DFT results

According to HSE06 hybrid DFT, tetragonal Rh4CoAl5 in P4/mmm has a theoretical band gap of 0.00 eV.
At the PBEsol+SOC level, monoclinic Cu2NiO2 in C2/c (↑↓↑↓ spin order) shows a largest spin moment on one atom of 1.272 μB, a largest orbital moment on one atom, in size of 0.146 μB and an energy relative to the parallel start of 43.63 meV per Ni atom.
According to PET-OMat-S (machine-learned potential), corundum-type indium(III) sulfide (-0.75% [0001] uniaxial strain) has an energy relative to the unstrained cell of 0.320 meV/atom and a uniaxial stress, positive in tension of -0.586 GPa.
Measurements on SiO2 (amorphous) find an electron mass of 0.5 m_e (film, tunnelling effective mass, thermally grown thin oxide, Fowler-Nordheim tunnelling). At the DFT (PBEsol) level, beta-cristobalite SiO2 in I-42d (+2.4% biaxial strain in the (100) plane) shows a mean electron effective mass of 0.55 electron masses.
At the mTASK level, monoclinic C2H6Mg in P21/c shows a mean electron effective mass of 0.48 electron masses.
According to N12, rhombohedral HgZn3S3Te in R3m (biaxially strained by +1.6% in the (0001) plane) has a volume of 23.2 Å³ per atom.
According to r2SCAN meta-GGA, tetragonal SrAuSn3 in I4mm has a formation energy of -0.45 eV per atom.
According to PET-OMat-S (machine-learned potential), CoPtAgAl3 in I4/mmm has a volume of 14.5 Å³ per atom.
At the DFT (PBEsol) level, trigonal ZrMo2Si3C6 in P3m1 shows a volume of 11.9 Å³ per atom.
According to DFT (PBEsol), monoclinic NaZrPO5 in C2/c (biaxially strained by +1.2% in the (001) plane) has a mean electron effective mass of 1.36 electron masses.
At the PET-OMAD-S (machine-learned potential) level, monoclinic Sn2C7Si in Cm shows a formation energy of 0.89 eV per atom.
According to HSE12s, L12 ScPd3 in Pm-3m has a theoretical band gap of 0.00 eV.
According to HSE06 hybrid DFT, trigonal Ba2EuSb2 in P-3m1 (remark: doubtful: it includes the strain energy of another functional's geometry) has a formation energy of -1.14 eV per atom.
At the evGW0@r²SCAN level, In2Ga3Al3P8 in P3m1 shows a theoretical smallest direct gap of 2.167 eV.
In experiments on ZnGeP2 (chalcopyrite, I-42d), the band gap is 2.2 eV (298 K). According to HSE06 hybrid DFT, orthorhombic ZGP in Fdd2 has a theoretical band gap of 1.96 eV.
Experiment gives YTiGe (P4/nmm) a = 4.034, c = 7.6 Å (powder X-ray diffraction). At the r2SCAN meta-GGA level, tetragonal YTiGe in P4/nmm shows a lattice constant a of 4.058 Å, a lattice constant c of 7.653 Å, a density of 5.520 g/cm³ and a mean distance to the nearest neighbour of 2.823 Å.
According to mBEEF, trigonal FePtF6 in P-31c (AFM stacking of FM (0001) layers) has a net magnetic moment of 0.00 μB per atom.
At the r2SCAN meta-GGA level, ZrMoSi2C4 in P3m1 shows a volume of 12.5 Å³ per atom.
At the r2SCAN meta-GGA level, Ca3MgFe2O9 in P-3m1 shows a hole mass (harmonic mean over directions) of 1.239 m_e and a largest spin moment on one atom of 2.434 μB.
When BaCrF6 (R-3m) is measured, the volume is 13.83 Å³/atom (diffraction). According to DFT (PBEsol), BaCrF6 in R-3m (no spin) has a volume of 13.6 Å³ per atom.
According to HSE06 hybrid DFT, trigonal CsCuGeF6 in P312 has a theoretical band gap of 3.16 eV.
At the N12 level, Ba5Ga5Al in P-6m2 shows a volume of 29.6 Å³ per atom.
At the PBEsol+DMFT level, tetragonal NiGe2SeTe2 in I4/mmm (remark: not the ground state) shows a theoretical band gap of 0.00 eV.
At the SevenNet-0 (machine-learned potential) level, trigonal Cd3Mg3S2Se4 in P3m1 shows an elastic constant C44 of 14.10 GPa, a Poisson's ratio (Hill average) of 0.346, a longitudinal speed of sound in a polycrystal of 4.107 km/s, a transverse speed of sound in a polycrystal of 1.995 km/s and an elastic Debye temperature of 221.9 K.